First-principles data

formula, space group, system, functional, remark, result, lab value
CuInSiS4, I-4, +0.5% biaxial strain parallel to (001), r²SCAN+D4, -, ε(0) 9.0, -
CaBeAsH, P3m1, -, HSE06, -, average electron effective mass 0.49 m₀, -
ordered Hg0.25Cd0.75Te, Pmm2, -, PBEsol, without LO-TO splitting, maximum zone-center phonon frequency (no LO-TO splitting) 153 cm⁻¹, -
Cu2HgSiSeS3, Cm, -, GAM, doubtful, directionally averaged hole effective mass (harmonic mean) 0.853 m₀, -
rock-salt gallium nitride, -, "(110) biaxial strain, ε∥ = +4.5%, ε⊥ = 0", r²SCAN+D4, -, strain energy per atom 66.23 meV atom⁻¹; average in-plane stress (σxx + σyy)/2 (tensile > 0) 22.86 GPa, -
lead tetrachloride (PbCl4), I-42m, under an applied pressure of 3 GPa, HLE16, -, calculated minimum direct band gap 1.936 eV, -
Hf2AgCu, P4mm, -, r2SCAN, -, density 12.18 g/cc; ⟨dNN⟩ 2.791 Å; cell length a 3.339 Å; unit-cell edge length c 6.464 Å; average of the 14 shortest interatomic distances from the Hf site 3.096 Å, -
Zr2AuGa, Cmmm, -, r2SCAN, -, volume per atom 19.1 Å3/atom, -
AgNi2InSb, P3m1, -, r²SCAN+rVV10, -, heat of formation -0.12 eV/atom, -
YScAl2N4, P2/m, +1.2% biaxial strain parallel to (001), r2SCAN, -, cell length a 5.416 Å; unit-cell parameter b 3.161 Å; unit-cell edge length c 5.392 Å; density 4.664 g/cc; ⟨dNN⟩ 2.160 Å; minimum first-shell distance around N 2.098 Å, -
greenockite (cadmium sulfide), -, [0001] axis strained uniaxially by +2%, Stillinger-Weber (force field), -, strain energy per atom 3.391 meV atom⁻¹; uniaxial stress (tension positive) 2.190 GPa, -
ordered In0.6Ga0.4P0.4Sb0.6, R3m, "under uniaxial strain of +1% in the [0001] direction, other dimensions fixed", r2SCAN, -, strain energy per atom 1.008 meV atom⁻¹; uniaxial stress (tension positive) 1.101 GPa, -
α-magnesium sulfate, -, -, r2SCAN, without LO-TO splitting, maximum zone-center phonon frequency (no LO-TO splitting) 1244 cm⁻¹, "MgSO4 (Pnma): highest zone-centre phonon = 1256 cm⁻¹ (powder, Raman spectroscopy)"
thortveitite-type Sc2Ge2O7, C2/m, -, r2SCAN, -, heat of formation -2.77 eV/atom, -
TaV5, Cmmm, -, optB88-vdW, -, DOS within ~0.2 eV of EF 1.658 states/eV per atom, -
ScTa2Zn6, P6/mmm, -, PBEsol, -, DOS within ~0.2 eV of EF 0.588 states/eV per atom; VRH shear modulus G 86.47 GPa; Young's modulus (Voigt–Reuss–Hill average) 213.8 GPa; c11 254.8 GPa; c12 74.91 GPa; c13 81.60 GPa, -